r²SCAN predicts that Pb2CdBeP4 [No. 82] has an atomic volume of 24 Å^3/atom.
PBEsol gives Ag4Au2TaNbSe3S5 [Pm] an atomic volume of 27 Å^3/atom.
Stillinger-Weber (force field) gives HgCd2ZnS4 [No. 111] an atomic volume of 24 Å^3/atom.
r²SCAN+rVV10 gives Sn3TeSe5 [R3] (-0.75% biaxial strain in the (0001) plane) an atomic volume of 27 Å^3/atom.
r²SCAN+D4 predicts that Ca2SrO3 [No. 71] has an atomic volume of 16 Å^3/atom.
SG4 gives Ta3W [No. 71] an atomic volume of 17 Å^3/atom.
WC predicts that HgZn2Ge3As6 [No. 5] has an atomic volume of 24 Å^3/atom.
HSE06 gives MoMg3As4 [No. 31] an atomic volume of 26 Å^3/atom.
LDA predicts that AlZn3Pt4 [No. 139] has an atomic volume of 14 Å^3/atom.
Experimentally, unstrained TiO (Fm-3m) has a volume of 9.11 Å³/atom (diffraction). r²SCAN predicts that epsilon-TiO (+1.5% equibiaxial strain in (0001)) has an atomic volume of 10 Å^3/atom.
PBEsol gives SnMoS3Se [No. 12] an atomic volume of 22 Å^3/atom.
MACE-MPA-0+D3(BJ) (machine-learned potential) predicts that SnCaRb2O4 [No. 10] has an atomic volume of 16 Å^3/atom.
optB88-vdW gives Sc6O [No. 162] (-4.5% uniaxial deformation along [0001]) an atomic volume of 20 Å^3/atom.
r²SCAN gives Mo5V3 [No. 123] (-1% equibiaxial strain in (001)) an atomic volume of 14 Å^3/atom.
rev-vdW-DF2 predicts that Rb2KTlI4 [P2/m] has an atomic volume of 47 Å^3/atom.
LDA predicts that Pd3Ir2 [No. 12] has an atomic volume of 14 Å^3/atom.
SCAN gives Al5TaTi2 [No. 47] an atomic volume of 16 Å^3/atom.
Experimentally, Ga2Sc (Imma) has a volume of 18.06 Å³/atom (diffraction). PET-OMAD-S (machine-learned potential) gives Ga2Sc [No. 63] an atomic volume of 18 Å^3/atom.
LDA predicts that Al2HfSc3C2 [No. 156] has an atomic volume of 16 Å^3/atom.
PBEsol gives SnSi3 [No. 12] an atomic volume of 23 Å^3/atom.
optB88-vdW predicts that PtS2Cl6 [No. 2] has an atomic volume of 25 Å^3/atom.
PBEsol gives AlInPAs [No. 160] an atomic volume of 24 Å^3/atom.
WC gives AuNa3O [No. 221] an atomic volume of 19 Å^3/atom.
In the lab, unstrained GaP (F-43m) shows a volume of 20.24 Å³/atom (diffraction). PET-OMat-S (machine-learned potential) gives wurtzite GaP [P63mc] (-0.75% biaxial strain in the (10-10) plane) an atomic volume of 21 Å^3/atom.